formula, symmetry, system, theory, remark, result, experiment
GeSnS2, C2/m, -, r2SCAN+SOC, doubtful: it includes the strain energy of another functional's geometry, formation energy -0.27 eV per atom, -
Bi2SnZn, I-42d, +1.5% uniaxial strain along [001], HISS, -, "density of states within about 0.2 eV of the Fermi level 0.012 states/eV per atom; energy relative to the unstrained cell 0.986 meV/atom; uniaxial stress, positive in tension 0.643 GPa", -
Cd2SeTe, I-42d, -, PBE0, -, calculated smallest direct gap 2.000 eV, -
MgZnSSe, R3m, -, HISS, -, calculated smallest direct gap 3.179 eV, -
MoSi2V5, P-4m2, -, DFT (PBEsol), -, volume 12.9 Å³ per atom, -
LaTaC2, R-3m, -, PET-OMat-S (machine-learned potential), -, lowest optical phonon at the zone centre (negative if imaginary) 97.38 cm⁻¹, -
Al2MnTe4, I-42m, -, r2SCAN+rVV10, -, largest spin moment on one atom 4.468 μB, -
CuPd5Zn2, I4/mmm, -, hybrid DFT (HSE06), -, volume 14.3 Å³ per atom, -
Cu2O4Si, I-42d, +0.8% biaxial strain in the (001) plane, DFT (PBEsol), doubtful, "energy relative to the unstrained cell 0.377 meV/atom; mean in-plane stress, positive in tension 0.448 GPa", -
Ge2MnSe4, R-3m, at 1 GPa, rVV10, -, largest spin moment on one atom 2.959 μB, -
CaS3, Aea2, -1.5% biaxial strain in the (001) plane, GAM, -, lowest optical phonon at the zone centre (negative if imaginary) 32.11 cm⁻¹; mean electronic relative permittivity 5.018; long-wavelength refractive index (mean over directions) 2.240, -
AgCd2GaO4, Pmn21, -, hybrid DFT (HSE06), -, calculated band gap 1.43 eV, -
Cd5S3Te2, I-4m2, "-2.25% uniaxial strain along [001], other dimensions held", hybrid DFT (HSE06), -, calculated band gap 1.43 eV, "CdS0.6Te0.4 (alloy): optical gap 1.54 eV (film, direct allowed transition, Tauc plot)"
Al4N2PSb, Pm, +1% uniaxial strain along [001], DFT (PBEsol), -, "density of states within about 0.2 eV of the Fermi level 0.123 states/eV per atom; energy relative to the unstrained cell 0.611 meV/atom; uniaxial stress, positive in tension 1.157 GPa", -
AuAlSe2, P42/m, -, hybrid DFT (HSE06), -, calculated band gap 3.67 eV, -
L12 Cu3Pd, Pm-3m, -, PET-MAD-S 1.6 (machine-learned potential), without LO-TO splitting, highest zone-center phonon frequency 237 cm⁻¹, -
AgCuIn2Se4, I-4, -, DFT (r2SCAN), doubtful: the gap is so narrow that the bands may be crossed or inverted, calculated band gap 0.11 eV, "AgCuIn2Se4 (alloy, I-42d): band gap 1.14 eV (film, optical absorption)"
RaAlInTe4, I222, +2.4% uniaxial strain along [100], DFT (r2SCAN), -, volume 39.4 Å³ per atom, -
InN4Sc2Y, I4/mmm, -, PET-MAD-S 1.6 (machine-learned potential), -, volume 12.6 Å³ per atom, -
Ga3Si5Zr4, Cm, -, r2SCAN+SOC, doubtful: it includes the strain energy of another functional's geometry, formation energy -0.61 eV per atom, -
wurtzite GaN, P63mc, +1.2% uniaxial strain along [11-20], hybrid DFT (HSE06), -, calculated band gap 3.18 eV, "unstrained GaN (P63mc): band gap 3.3 eV (0 K, direct)"
IrLaPdTi2, I4mm, -, DFT (r2SCAN), -, density 8.668 g/cm³; mean distance to the nearest neighbour 2.699 Å; lattice constant a 4.373 Å; lattice constant c 10.69 Å; mean distance from the Ir site to its 5 nearest neighbours 2.549 Å, -
Ru2PtAl3, Cmmm, at 4.5 GPa, DFT (PBEsol), -, lowest optical phonon at the zone centre (negative if imaginary) 116.1 cm⁻¹, -
Ag2F6RbRh, R-3, -, DFT (PBEsol), -, volume 16.4 Å³ per atom, -